Calculated properties

ilmenite nickel titanium oxide (space group R-3) was studied in r2SCAN, where its enthalpy of formation equals -2.51 eV atom⁻¹. Experimentally, it has a formation enthalpy of -1202 kJ/mol, or -2.492 eV/atom (298 K, Kubaschewski's thermochemical tables).

Within rVV10, N_i⁰ in Ge6MgRh4 (space group I-42m) (33-atom cell) is found to have an electronic DOS in a window of about ±0.4 eV centered on the Fermi energy of 0.245 states/eV per atom.

AlGa2Hf2 (space group Fdd2) was studied in r2SCAN, where its a-axis length equals 9.340 Å, its cell length b equals 13.91 Å and its unit-cell edge length c equals 5.379 Å.

Within PBEsol, CsRh2As2 (space group I4/mmm) is found to have an atomic volume of 23.3 Å3/atom.

Sn_Ti (site 1 of 3) in CCrN3Ti3 (space group R3m) (8.33% Sn) was studied in PBEsol+DMFT, where its largest paramagnetic-state d-shell local moment at long times equals 2.077 Bohr magnetons and its max. instantaneous d moment equals 2.545 Bohr magnetons.

Within SG4, Zr_Sc in Cu2ScSi2 (space group I4/mmm) (1 in 5) is found to have an electronic DOS in a window of about ±0.4 eV centered on the Fermi energy of 0.243 states/eV per atom.

Ir_In in pyrochlore-type indium pyrosilicate (1 in 8) was studied in r2SCAN, where its a-axis length equals 9.424 Å, its mean dopant-site bond length (CN = 2) equals 2.001 Å and its volume change per atom equals -0.312 %.

TaNiSi (space group R-3m) was studied in r2SCAN, where its electronic DOS in a window of about ±0.2 eV centered on the Fermi energy equals 0.517 states/eV per atom.

Within PBEsol, the Al2Cs2P2S(010) surface (space group C2/m) (9.9 Å film) is found to have a VBM depth below vacuum of 3.81 eV.

Within HSE03+SOC, the CrMo2N4W(11-20) surface (space group P-6m2) (7.0 Å film) is found to have a WF of 4.42 eV.

AgCuGa2Se4 (space group I-4) was studied in PBEsol, where its G_VRH equals 24.18 GPa, its aggregate Young's modulus Y (VRH) equals 64.58 GPa, its elastic stiffness constant C11 equals 86.59 GPa, its elastic stiffness constant C12 equals 55.72 GPa, its elastic stiffness constant C13 equals 55.31 GPa and its elastic stiffness constant C33 equals 84.03 GPa.

Within r2SCAN, Au substituting for Si (site 3 of 3) in Mg9Si5 (space group P63/m) (1 in 10) is found to have an a-axis length of 7.239 Å, a unit-cell edge length c of 11.95 Å, a mean dopant-site bond length (CN = 9) of 2.805 Å and a volume change per atom of -0.062 %.